Computed values

compound, space group, theory, average volume per atom [Å^3/atom], observed
C6H6O4, P21, HSE06+D3, 9.5, "volume 9.73 Å³/atom (173 K, diffraction)"